First-principles data

orthorhombic ordered YP0.25Sb0.75 (Cmmm)
functional: PET-OMat-S (machine-learned potential)
polycrystalline shear modulus in the Voigt-Reuss-Hill approximation: 36.06 GPa
E_Hill: 90.95 GPa
VRH Poisson's ratio: 0.261
polycrystalline longitudinal sound velocity: 4.473 km/s
transverse wave speed c_T in a polycrystalline solid: 2.544 km/s
Debye characteristic temperature from elastic data: 277.2 K

BaMo2O4 (Imma)
functional: r2SCAN0
remark: doubtful: it relaxed to a cell whose proportions differ from the given one's by over 8%
calculated direct gap E_g,dir: 3.986 eV
largest on-site spin moment: 1.952 Bohr magnetons

wurtzite zinc selenide (P6_3mc), +1% uniaxial strain along [1-100]
functional: EV93
calculated bandgap: 1.98 eV
measured: unstrained ZnSe (wurtzite, P63mc): band gap 2.8 eV (0 K, direct)

triclinic CuGeF6 (P-1), -0.5% biaxial strain in the (001) plane
functional: HSE06 hybrid DFT
remark: without LO-TO splitting
maximum zone-center phonon frequency (no LO-TO splitting): 674 cm^-1

monoclinic Cd2Sn2S3Se (Cm), on the lattice of Pb2Sn2S3Se
functional: DFT (PBEsol)
avg. NN distance r_NN: 2.617 Å
average Cd-site bond length (6 nearest neighbors): 2.908 Å

hexagonal krypton (Kr) (P6_3/mmc), at 3 GPa
functional: r2SCAN+D3(BJ)
calculated direct gap E_g,dir: 8.323 eV
measured: Kr (solid, Fm-3m) at ambient pressure: band gap 11.6 eV (single crystal)

tetragonal YMoPb (P4/nmm)
functional: DFT-LDA
volume: 21.8 Å³/atom

Ag2Cu2TiSe4 (I-42m), on the lattice of Ag2Cu2TiS4
functional: MACE-MPA-0 (machine-learned potential)
remark: without LO-TO splitting
maximum zone-center phonon frequency (no LO-TO splitting): 321 cm^-1

monoclinic SrCaLa2Pt8 (C2/m)
functional: BLYP
remark: doubtful: it includes the strain energy of another functional's geometry
ΔE_f: -1.09 eV/atom

α-VIr (Cmmm), +1.2% uniaxial strain along [010]
functional: SG4
volume: 13.4 Å³/atom
measured: unstrained VIr (Cmmm): volume 13.67 Å³/atom (diffraction)

Sc2O2BrI (P4mm)
functional: rev-vdW-DF2
harmonic average of the effective mass of holes over crystal directions: 0.579 m_e
polycrystalline shear modulus in the Voigt-Reuss-Hill approximation: 23.12 GPa
E_Hill: 58.48 GPa
elastic tensor component C11: 161.1 GPa
elastic tensor component C12: 38.27 GPa
elastic tensor component C13: 11.26 GPa

monoclinic SnPbGeTe3 (Cc)
functional: DFT (PBEsol)
compression modulus: 36 GPa

Hf2CuGa (Fm-3m)
functional: vdW-DF3-opt2
ΔE_f: -0.30 eV/atom

cubic ZrPt3B (Pm-3m)
functional: HSE06 hybrid DFT
ΔE_f: -0.57 eV/atom

tetragonal CuIn2PSe2 (I-4m2), at 8 GPa
functional: WC
remark: without LO-TO splitting
maximum zone-center phonon frequency (no LO-TO splitting): 353 cm^-1

cubic MgTiPtPd (F-43m)
functional: SOGGA11
compression modulus: 140 GPa

monoclinic PoTeCl2 (C2/m)
functional: optPBE-vdW
CBM effective mass: 0.20 m_e

tetragonal BaAgGaSn2 (I-4m2)
functional: DFT (PBEsol)
remark: without LO-TO splitting
maximum zone-center phonon frequency (no LO-TO splitting): 165 cm^-1

SnGe3Si6 (R3m)
functional: DFT (PBEsol)
volume: 22.1 Å³/atom

tetragonal RbMgBi (P4/nmm)
functional: r2SCAN meta-GGA
remark: doubtful
harmonic average of the effective mass of holes over crystal directions: 0.448 m_e

hexagonal Ti4ZnC2P (P-6m2)
functional: HSE06 hybrid DFT
density of states N(E) averaged over approximately E_F ± 0.2 eV: 0.441 states/eV per atom

orthorhombic Nb3MoCN2 (Immm)
functional: DFT (PBEsol)
wavenumber of the lowest-lying optical phonon at the Brillouin zone centre (negative if imaginary): 131.7 cm^-1
electron-phonon coupling constant λ: 0.780
electron mean free path at room temperature: 3.959 nm

trigonal LaTiTaO6 (P-31c), -0.5% biaxial strain in the (0001) plane
functional: DFT-LDA
calculated bandgap: 3.47 eV

WMoVCrC2 (P4mm), on the lattice of NbMoVCrC2
functional: r2SCAN meta-GGA
wavenumber of the lowest-lying optical phonon at the Brillouin zone centre (negative if imaginary): 120.6 cm^-1

Ta10PdPt (C2/m)
functional: r2SCAN meta-GGA
remark: doubtful: the cell and its end members may not have kept one structure
alloy formation enthalpy from the Cmmm parent compounds Ta5Pd and Ta5Pt: -1.666 meV/atom

monoclinic In2AlGaP3As (Cm)
functional: r2SCAN+SOC
volume: 23.5 Å³/atom

La5C (R-3m)
functional: HISS
density of states N(E) averaged over approximately E_F ± 0.2 eV: 0.762 states/eV per atom

hexagonal Hf2ZnN (P6_3/mmc), at 3 GPa
functional: DFT-LDA
density of states N(E) averaged over approximately E_F ± 0.2 eV: 0.414 states/eV per atom

Al5As3Sb2 (Imm2), +2% biaxial strain in the (001) plane
functional: PET-MAD-S 1.6 (machine-learned potential)
average lattice thermal conductivity at room temperature: 30.70 W/(m K)
mean phonon thermal conductivity κ_ph at room temperature, excluding phonon-isotope scattering: 31.17 W/(m K)

hexagonal zinc sulfide (ZnS) (P6_3mc), at 10 GPa
functional: HSE06 hybrid DFT
calculated direct gap E_g,dir: 3.904 eV
measured: ZnS (zinc blende, F-43m) at ambient pressure: band gap 3.68 eV (direct, bulk)

rhombohedral Hg2Zn3SeTe4 (R3m)
functional: Stillinger-Weber (force field)
volume: 29.3 Å³/atom

tetragonal Sr2PdZnN (P4/mmm)
functional: PET-MAD-S 1.6 (machine-learned potential)
remark: without LO-TO splitting
maximum zone-center phonon frequency (no LO-TO splitting): 636 cm^-1